vdW-DF-cx predicts that rhombohedral SnSe (R-3m, rhombohedral) has a volume of 28.1 Å³ per atom. Measurements on SnSe (Fm-3m) find a volume of 27.27 Å³/atom (diffraction).